First-principles data

Crystal, Space group, System, Theory, Remark, Result, experimental value
tetragonal Fe1 Rh1 Si2 Y1, "I-4m2, No. 119", -, r²SCAN+rVV10, -, mass density 6.54 g cm⁻³; energy above the lowest-energy combination of other phases 36 meV per atom; cohesive energy 5.80 eV/atom; D(EF) 0.39 per eV per atom, -
tetragonal InTe, I4/mcm, -, r²SCAN+rVV10, -, E_f -0.37 eV/atom, "formation enthalpy = -71.2 kJ/mol (298.15 K, direct synthesis in a calorimetric bomb)"
mixed P/CN-terminated Ge(111) (P:CN = 2:1), -, -, VASP (HSE06), -, ionisation potential 7.13 eV; electron affinity (E_vac − EC) 6.37 eV, -
tetragonal H5 K2 Mg1 Na1, "P4/nmm, No. 129", -, r²SCAN, -, magnetic moment 0.00 Bohr magnetons per atom, -
"SiC: 4H-SiC with 1 B and 1 N added, and 1 C removed, structure e6f5fa", -, -, our DFT code (PBEsol), -, ΔE vs. initial structure -1.13 eV, -
tetragonal Ga2 Si1 Zr5, "I4/mcm, No. 140", He_i center, r²SCAN, -, interstitial helium binding energy -2.27 eV; relaxation volume of one He interstitial 5.7 Å³; change in total magnetic moment of the cell on adding one He atom -2.48 μB, -
trigonal Cu2 P2 Zr1(0001) slab, "P-3m1, No. 164", -, "learned potential, on a structure that it relaxed and DFT didn't", -, "E_ads(H) (MLIP relaxation and energy) 0.73 eV; ΔE_ads of CH3 (ML potential for both geometry optimisation and energy) 1.28 eV; hydrogen adsorption energy minus CH3 adsorption energy, relaxed and evaluated with a machine-learning interatomic potential -0.56 eV", -
orthorhombic F8 Sb1 Tl1, "Cmmm, No. 65", -, optB86b-vdW, -, magnetic moment 0.00 Bohr magnetons per atom, -
tetragonal Sb1 Sc1 Sr1, "I4/mmm, No. 139", -, r²SCAN+rVV10, the magnetic order is undecided, magnetic moment 0.26 Bohr magnetons per atom, -
monoclinic lanthanum oxysulfate, "C2/c, No. 15", -, r²SCAN, -, computed lowest direct bandgap 5.49 eV, band gap = 5.3 eV (monoclinic)
K3SbI, C2/m, -, r²SCAN+rVV10, -, mass density 2.78 g cm⁻³; energy above the lowest-energy combination of other phases 71 meV per atom; cohesive energy 2.35 eV/atom, -
trigonal B1 Mo1 S3, "P-3m1, No. 164", -, r²SCAN+D4, -, magnetic moment 0.00 Bohr magnetons per atom, -